DFT results

- elemental fluorine (F) (R-3m, no. 166), 3 GPa: rVV10 (remark: without LO-TO splitting) highest zone-center phonon 893 cm-1
- TaNb₂Mo₂Rh (I4mm, no. 107): PET-OMAD-S (machine-learned potential) (remark: without LO-TO splitting) highest zone-center phonon 254 cm-1
- PbSnTeSe (P2₁/m, no. 11), shear strain of +3.6% between the [100] and [010] directions: DFT (r2SCAN) (remark: without LO-TO splitting) highest zone-center phonon 125 cm-1
- Ba2In2O5 (I-42m): r²SCAN+D4 (remark: without LO-TO splitting) highest zone-center phonon 703 cm-1
- lithium niobite (LiNbO₂) (P6₃/mmc, no. 194): r²SCAN+D3(BJ)-ATM (remark: without LO-TO splitting) highest zone-center phonon 721 cm-1
- HfTi₂Au (P4/mmm, no. 123): DFT (r2SCAN) (remark: without LO-TO splitting) highest zone-center phonon 225 cm-1
- BaLaNO (R3m): PET-OMat-S (machine-learned potential) (remark: without LO-TO splitting) highest zone-center phonon 427 cm-1
- AlCu (P6/mmm, no. 191): DFT (r2SCAN) (remark: doubtful: the k-mesh, or the interpolation on it, may be too coarse; without LO-TO splitting) highest zone-center phonon 361 cm-1
- CN (Pnnm, no. 58), under biaxial strain of -4.5% in the (010) plane, other dimensions fixed: PET-OMat-S (machine-learned potential) (remark: without LO-TO splitting) highest zone-center phonon 1467 cm-1 [experiment: unstrained CN (Pbca): highest zone-centre phonon 2340 cm⁻¹ (20 K, Raman spectroscopy)]
- Cr₂Tl (I4/mmm, no. 139): GAM (remark: without LO-TO splitting) highest zone-center phonon 326 cm-1
- AuZn₂Al₆ (P-62m, no. 189): DFT (PBEsol) (remark: without LO-TO splitting) highest zone-center phonon 309 cm-1
- CsFeF6 (R-3m): B3LYP (remark: without LO-TO splitting) highest zone-center phonon 667 cm-1
- TiMoGeC3 (P3m1): DFT (PBEsol) (remark: without LO-TO splitting) highest zone-center phonon 784 cm-1
- mercury(II) sulfate (HgSO₄) (Pmn2₁, no. 31): PET-OMAD-S (machine-learned potential) (remark: without LO-TO splitting) highest zone-center phonon 1099 cm-1
- Mo₃Pb (Pm-3n, no. 223): hybrid DFT (HSE06) (remark: without LO-TO splitting) highest zone-center phonon 220 cm-1
- palladium monosilicide (PdSi) (P4/nmm, no. 129): DFT (PBEsol) (remark: without LO-TO splitting) highest zone-center phonon 357 cm-1
- Sr2TeI2 (R-3m): DFT-LDA (remark: without LO-TO splitting) highest zone-center phonon 156 cm-1
- Ru₂NiAl₃ (P-3m1, no. 164), under biaxial strain of +4.5% in the (0001) plane, other dimensions fixed: hybrid DFT (HSE06) (remark: without LO-TO splitting) highest zone-center phonon 342 cm-1
- RbAgSc2S4 (P-6m2): DFT (PBEsol) (remark: without LO-TO splitting) highest zone-center phonon 361 cm-1
- Ga₅Al₂P₃Sb₄ (R3m, no. 160), under biaxial strain of -1.5% in the (0001) plane: PET-OMAD-S (machine-learned potential) (remark: without LO-TO splitting) highest zone-center phonon 420 cm-1
- alpha-titanium, shear strain of +4.5% between the [11-20] and [1-100] directions: optB88-vdW (remark: doubtful: differences from other cells or methods may come from unequal k-meshes, smearings or other settings; without LO-TO splitting) highest zone-center phonon 178 cm-1
- Ca₂GaNbO₆ (I4/m, no. 87): hybrid DFT (HSE06) (remark: without LO-TO splitting) highest zone-center phonon 861 cm-1
- Cu₅S₂SeTe₂ (R3m, no. 160): DFT (r2SCAN) (remark: without LO-TO splitting) highest zone-center phonon 339 cm-1
- scheelite lanthanum orthoniobate: DFT (r2SCAN) (remark: without LO-TO splitting) highest zone-center phonon 807 cm-1 [experiment: LaNbO4 (monoclinic fergusonite, C2/c): highest zone-centre phonon 803.4 cm⁻¹ (powder, 300 K, Raman spectroscopy)]
- Ti₃Ir₂NiAl₃ (P-62m, no. 189), under biaxial strain of +3% in the (0001) plane: DFT (PBEsol) (remark: without LO-TO splitting) highest zone-center phonon 343 cm-1
- Zr3SiSe (Cmcm), +2.4% biaxial strain in the (001) plane, other dimensions held: DFT (r2SCAN) (remark: without LO-TO splitting) highest zone-center phonon 335 cm-1
- SnCdHgZnS₄ (Pm, no. 6): DFT (r2SCAN) (remark: without LO-TO splitting) highest zone-center phonon 319 cm-1
- K₆OSI₂ (Fm-3m, no. 225): DFT (PBEsol) (remark: without LO-TO splitting) highest zone-center phonon 266 cm-1
- Pb₂Mn₂S₃Te (Pm, no. 6): DFT (PBEsol) (remark: not the ground state; without LO-TO splitting) highest zone-center phonon 322 cm-1
- Hg3Se2Te (Pmm2): DFT (r2SCAN) (remark: without LO-TO splitting) highest zone-center phonon 166 cm-1
- LiBeSb (P4/nmm, no. 129): PET-MAD-S 1.6 (machine-learned potential) (remark: without LO-TO splitting) highest zone-center phonon 413 cm-1
- Ba₂VSbO₆ (Fm-3m, no. 225): DFT (r2SCAN) (remark: doubtful: the run may have ended in a false, metastable or unconverged electronic or spin state; without LO-TO splitting) highest zone-center phonon 762 cm-1